Calculated properties

[DFT (r2SCAN)] Au2Pd6V (#12), +3% [001]/[010] shear strain: mean density of states in a window of roughly ±0.2 eV centred on E_F = 0.794 states/eV per atom, spin polarization near the Fermi level = 33.87 %, largest local magnetic moment (spin contribution) = 1.910 Bohr magnetons, strain energy E_s = 3.493 meV/atom, τ_shear = 2.421 GPa
[WC] TaNbPd6 (P-6m2), +2% biaxial strain in the (11-20) plane, other dimensions held: mean density of states in a window of roughly ±0.2 eV centred on E_F = 0.530 states/eV per atom
[B1WC] As2O3 (#186), P = 12 GPa: computed energy gap = 2.25 eV; vs lab value: As2O3 (phase not stated) at ambient pressure: band gap = 4.0 eV (approximate value)
[RS-DDH] SnSrO3 (#74): computed energy gap = 4.03 eV; vs lab value: SnSrO3 (orthorhombic perovskite, Pnma): band gap = 4.27 eV (indirect)
[BEEF-vdW] TlGaSeTe (P-6m2): formation energy per atom = -0.23 eV per atom
[optB88-vdW] delafossite GaAgO2 (#166): electron effective mass m* = 0.28 m_0
[PET-OMat-S (machine-learned potential)] BaSrH2Br4 (P1), P1 order with 67% unlike pairs: transverse sound velocity v_t of the polycrystalline aggregate = 1.389 km s⁻¹, Debye temperature Θ_D from the average sound velocity = 149.6 K
[MACE-MPA-0 (machine-learned potential)] Ni4Co3RuGe4 (#156): lowest Γ-point phonon frequency excluding acoustic modes (imaginary reported as negative) = 50.65 cm⁻¹
[DFT (PBEsol)] Y2Ru2O7 (Fd-3m), -3% biaxial strain in the (001) plane (remark: doubtful): strain energy E_s = 23.26 meV/atom, mean in-plane normal stress in the tension-positive convention = -10.57 GPa
[DFT (PBEsol)] TiPSe (#71): formation energy per atom = -1.06 eV per atom
[hybrid DFT (HSE06)] Pb3Mg3Se2Te4 (#156), lattice parameters set to Mg3Cd3Se2Te4 values: computed smallest direct gap = 1.340 eV
[DFT (r2SCAN)] GaIn2B2N5 (#160): atomic volume = 10.8 Å3/atom
[rVV10] C8H18N2Te4 (#12), +1.5% biaxial strain in (100), no Poisson relaxation: hole effective mass m_h* harmonically averaged over directions = 1.159 m_0, strain energy E_s = 0.325 meV/atom, mean in-plane normal stress in the tension-positive convention = 0.262 GPa
[r2SCAN+D3(BJ)] C12H12Cl4AgN2 (#2), lattice parameters set to C12H12Cl4CuN2 values (remark: doubtful: a missing or small moment may come from starting with too little spin, or none): mean density of states in a window of roughly ±0.4 eV centred on E_F = 0.085 states/eV per atom
[HSE06+D3] IF5 (#36): computed smallest direct gap = 6.640 eV
[DFT (r2SCAN)] VMoCr2N4 (#187), P-6m2 chemical order, 9% hetero-pairs: atomic volume = 8.7 Å3/atom
[CHGNet 0.3.0+D3(BJ) (machine-learned potential)] TlVF8 (Amm2), +2% uniaxial strain along [001]: atomic volume = 13.9 Å3/atom
[hybrid DFT (HSE06)] Al4Cu3Pt (#229) (remark: without LO-TO splitting): top zone-centre optical mode = 329 cm⁻¹
[r2SCAN-L] MgCdTe2 (Amm2): computed energy gap = 1.74 eV
[vdW-DF2] Ni3PtFe3Mn (#44), (001) biaxial strain, ε = +0.5%: net spin moment = 1.63 Bohr magnetons per atom
[SevenNet-l3i5 (machine-learned potential)] TiMn2P2 (I4/mmm) (remark: doubtful: it relaxed to a cell whose proportions differ from the given one's by over 8%): elastic stiffness constant C44 = 2.62 GPa, Poisson's ratio ν_H in the Hill approximation = 0.459
[DFT (LDA)] Ti5Ge3O (P63/mcm) (remark: doubtful: it includes the strain energy of another functional's geometry): formation energy per atom = -1.34 eV per atom
[DFT (PBEsol)] PbZn3SSe3 (Pmm2), +0.5% uniaxial strain along [010]: strain energy E_s = 0.020 meV/atom, uniaxial normal stress (compression negative) = 0.102 GPa
[TPSS] Pd2Si (#194), P = 10 GPa: mean density of states in a window of roughly ±0.2 eV centred on E_F = 0.421 states/eV per atom
[DFT (r2SCAN)] Ni2CoSe4 (#12), (010) biaxial strain, ε = +1%: d_max from Co to its first coordination shell = 2.788 Å, out-of-plane strain ε_⊥ for the (010) orientation = -0.878 %
[hybrid DFT (HSE06)] Sn2Ir2Mg (#59): mean density of states in a window of roughly ±0.2 eV centred on E_F = 0.326 states/eV per atom
[DFT (LDA)] MgTiAu4 (Cmmm): formation energy per atom = -0.53 eV per atom
[SOGGA] Ti3Cu4 (I4/mmm), +1.5% uniaxial strain along [110]: mean density of states in a window of roughly ±0.2 eV centred on E_F = 0.548 states/eV per atom, spin polarization near the Fermi level = 4.08 %, largest local magnetic moment (spin contribution) = 0.233 Bohr magnetons; vs lab value: unstrained Ti3Cu4 (I4/mmm): ordered moment = 0.17 μB (single crystal, for Ti, 5 K, single-crystal neutron diffraction)
[PBEsol+DMFT] MnBaAs (#129): largest lasting magnetic moment of any d shell in the paramagnetic regime = 2.797 Bohr magnetons, largest instantaneous d-electron local moment = 3.144 Bohr magnetons
[DFT (PBEsol)] Co3W (#187): atomic volume = 12.0 Å3/atom; vs lab value: Co3W (P63/mmc): volume = 11.69 Å³/atom (diffraction)
[DFT (r2SCAN)] MoV2CrN4 (#164): atomic volume = 8.8 Å3/atom
[DFT (PBEsol)] PdPtAgZn (I4/mmm): atomic volume = 14.7 Å3/atom